DFT results

crystal  space group  case  functional  calculated bandgap [eV]  observed
CaNbO4  P-1  -  DD-r2SCANH with spin-orbit coupling  5.94  -
SiC6P2H18Cl4  P21/c  -  HSE06  5.55  -
cesium lead iodide dibromide (CsPbIBr2)  P4/mbm  -  HSE06  2.15  -
Tl8Sn8SbP7S32  P1  -  HSEsol  2.11  -
Bi3SbTe6  R-3m  -  HSE06  0.71  -
ZnAlBS4  I-4  -  DD-RSH-CAM with spin-orbit coupling  4.64  -
magnesia (MgO)  -  -  PBE0  7.30  band gap = 7.77 eV
calcium acetylide (CaC2)  I4/mmm  -  r2SCAN+rVV10  1.55  -
Zr7SnV16O56  R-3  -  r2SCAN  3.04  -
russellite BWO  -  -  HSE06  3.28  -
orthorhombic calcium tin oxide  -  -  DD-r2SCANH with spin-orbit coupling  5.39  band gap = 4.4 eV (orthorhombic perovskite)
Sr7Mg16HgP16  Cm  -  r2SCANh  1.75  -
AgAlSnS4  P4_322  -  r2SCANh  1.89  -
Sr2SnO4  P42/ncm  -  DD-r2SCANH with spin-orbit coupling  5.95  Sr2SnO4 (Cmce): optical gap = 4.6 eV (roughly, at an unstated temperature, by optical absorption)
Zr8Mo4O16(NO4)(PO4)7  P1  -  HSE06  4.69  -
V2WRe  Fm-3m  -  r2SCAN  0.00  -
Zn12Ti23GeO60  Cm  -  r2SCAN  3.07  -
fluoranil (C6O2F4)  P2_1/c  -  QSGW  5.68  -
Y6In2O  Fm-3m  -  PBEsol  0.00  -
palladium thiophosphate (Pd3P2S8)  P-3m1  start: r²SCAN  GW (G0W0 from r2SCAN)  2.63  band gap = 2.12 eV
Cd2Zn2Te3Se  Cmm2  -  HSE06  1.57  -
Tl2ZrS3  P2_1/m  -  HSE06  1.42  -
Sc5GeTe4  I4/m  -  r2SCAN+rVV10  0.00  -
pyrite-type MgSe2  Pa-3  -  DD-r2SCANH with spin-orbit coupling  2.98  -